Computed values

When rhombohedral BiSbCr<sub>2</sub>O<sub>6</sub> (R3, no. 146) is calculated with PBE+U, the net moment is 0.60 μB/atom. When the (11-20) surface of Cu2CdSn (P-6m2) (8.4 Å film) is calculated with GGA-PBE, the calculated band gap is 0.00 eV. When a (11-20)-oriented surface of rhombohedral lanthanum cobalt germanide (LaCo<sub>2</sub>Ge) (R-3m, no. 166) (film thickness 6.1 Å) is calculated with DFT-LDA, the surface energy is 1.61 J/m2. We ran PBEsol+D3(BJ) on cubic K<sub>3</sub>Sb(1 1 0) surface (film thickness 17.4 Å) and found that its ionization energy is 2.72 eV. In experiments on K3Sb (phase not stated), the ionisation energy is 2.6 eV (film, photoelectric threshold energy, photoemission threshold). We ran r2SCAN+D3(BJ) on a neutral Te vacancy defect (site 6 of 9) in triclinic Bi<sub>2</sub>Sb<sub>4</sub>Te<sub>9</sub> (P1, no. 1) (30-atom simulation cell, with respect to the elemental phases) and found that its defect formation energy is 1.77 eV. We ran MS2 on monoclinic ordered Ga<sub>0.5</sub>Al<sub>0.5</sub>As(0 1 0) surface (Cm, no. 8) (film thickness 10.1 Å) and found that its calculated smallest direct gap is 1.390 eV. We ran r2SCAN+rVV10 on hexagonal magnesium manganese tin germanide (MgMn<sub>6</sub>Sn<sub>5</sub>Ge) (P6mm, no. 183) and found that its density of states within about 0.4 eV of the Fermi level is 0.606 states/eV per atom, its spin polarisation near the Fermi level is -37.90 % and its largest spin moment on one atom is 3.659 μB. We ran GGA-PBE on Re3MoO12 (P4/mmm) and found that its density of states within about 0.4 eV of the Fermi level is 0.210 states/eV per atom. We ran GGA-PBEsol on the (0001) surface of beta-Sn3N4 (P63/m) (6.9 Å film) and found that its ionization energy is 5.28 eV. Experiment gives Sn3N4 (Fd-3m) an ionisation energy of 5.9 eV (film). When P substituting for S (3-fold site) in a sheet of Bi2S3 (16.7% P) is calculated with GGA-PBEsol (remark: doubtful), the work function is 6.21 eV. When a neutral Ga vacancy (site 1 of 2) in InGa2AlO6 (R3) (40-atom cell, from the pure elements) is calculated with WC (remark: doubtful: it includes the strain energy of another functional's geometry), the defect formation energy is 8.93 eV. When trigonal potassium sodium niobium oxide (K<sub>2</sub>NaNb<sub>3</sub>O<sub>9</sub>) (P3m1, no. 156) is calculated with GGA-PBEsol, the calculated band gap is 2.38 eV. We ran GGA-PBE on a (0 1 0)-oriented surface of orthorhombic sodium platinum oxide (Na<sub>2</sub>PtO<sub>2</sub>) (Immm, no. 71) (film thickness 7.0 Å) and found that its mean distance to the nearest neighbour is 2.148 Å, its distance between the film's outermost nuclei is 4.622 Å and its shortest distance between two atoms is 2.063 Å. We ran MACE-MPA-0+D3(BJ) (machine-learned potential) on a neutral S vacancy in In4Se3S (P3m1) (32-atom cell, from the pure elements) and found that its defect formation energy is 2.74 eV. When orthorhombic scandium gallium nitride (Sc<sub>2</sub>GaN<sub>3</sub>) (Cmc2<sub>1</sub>, no. 36) is calculated with PBE0, the calculated band gap is 2.84 eV. When a neutral C vacancy in Hf3C2N (I4/mmm) (30-atom cell) is calculated with GGA-PBEsol, the density of states within about 0.4 eV of the Fermi level is 0.222 states/eV per atom. We ran GGA-PBEsol on a (1 0 0)-oriented surface of tetragonal copper arsenide (Cu<sub>2</sub>As) (P4/nmm, no. 129) (film thickness 3.7 Å) and found that its mean distance to the nearest neighbour is 2.427 Å, its distance between the film's outermost nuclei is 2.462 Å and its shortest distance between two atoms is 2.421 Å. We ran DFT-LDA on tetragonal PtCdPb intermetallic (P4/nmm, no. 129) and found that its calculated band gap is 0.00 eV. We ran PBE+D3(BJ) on monoclinic SeS<sub>2</sub> (C2, no. 5) and found that its density is 3.349 g/cm³, its mean distance to the nearest neighbour is 2.140 Å, its lattice constant a is 7.588 Å, its lattice constant b is 4.005 Å, its lattice constant c is 4.670 Å and its β of the conventional cell is 90.79 °. We ran DFT-LDA on an atomically thin sheet of rhombohedral MgGeSi<sub>2</sub>O<sub>6</sub> (R3, no. 146) (N = 2 layers) and found that its mean electron mass is 1.19 m_e. When Si4Ge3C (Cm) is calculated with GGA-PBEsol, the density is 3.950 g/cm³, the mean distance to the nearest neighbour is 2.155 Å, the lattice constant a is 13.74 Å, the lattice constant b is 3.698 Å, the lattice constant c is 6.367 Å and the β of the conventional cell is 117.2 °. We ran revPBE on orthorhombic yttrium cobalt carbide (YCoC<sub>2</sub>) (Amm2, no. 38) and found that its density of states within about 0.2 eV of the Fermi level is 0.404 states/eV per atom and its mean Fermi velocity is 2.289 10⁵ m/s. When orthorhombic barium zirconium titanium oxide (Ba<sub>3</sub>ZrTi<sub>2</sub>O<sub>9</sub>) (Amm2, no. 38) is calculated with GGA-PBE, the calculated widest gap near the Fermi level is 2.708 eV and the calculated gap between filled and empty levels is 2.708 eV. When a (0 0 1)-oriented surface of orthorhombic titanium oxide (Ti<sub>3</sub>O<sub>5</sub>) (Cmcm, no. 63) (film thickness 5.0 Å) is calculated with GGA-PBE, the electron affinity is 3.76 eV. When CSi3 (P3m1) is calculated with r²SCAN, the energy of formation is 0.28 eV/atom. We ran HSE06@PBE on rhombohedral cadmium zinc oxide (CdZn<sub>5</sub>O<sub>6</sub>) (R3, no. 146) and found that its calculated widest gap near the Fermi level is 2.196 eV and its calculated gap between filled and empty levels is 2.196 eV. We ran vdW-DF2 on a (100) thin film of titanium silicide (TiSi) (ca. 10 Å thick) and found that its work function is 2.92 eV. We ran GGA-PBEsol on cubic Ag<sub>3</sub>Rh intermetallic (Pm-3m, no. 221) and found that its calculated band gap is 0.00 eV. When tetragonal Hg<sub>3</sub>SeTe<sub>2</sub> (I-4m2, no. 119) is calculated with r²SCAN, the lattice constant a is 4.561 Å and the lattice constant c is 19.36 Å. When a Sc dopant on a Ta site in hexagonal WTaS<sub>2</sub>Se<sub>2</sub> (P-6m2, no. 187) (sublattice concentration 1/4) is calculated with PBE+D3(BJ), the density of states within about 0.4 eV of the Fermi level is 0.292 states/eV per atom. When rhombohedral ordered AlP<sub>0.5</sub>Sb<sub>0.5</sub> (R3m, no. 160) is calculated with GGA-PBEsol, the energy of formation is -0.26 eV/atom. We ran HSE06+D3(BJ) on trigonal ordered CdSe<sub>0.5</sub>Te<sub>0.5</sub>(11-20) surface (P3m1, no. 156) (film thickness 8.8 Å) and found that its ionization energy is 6.05 eV.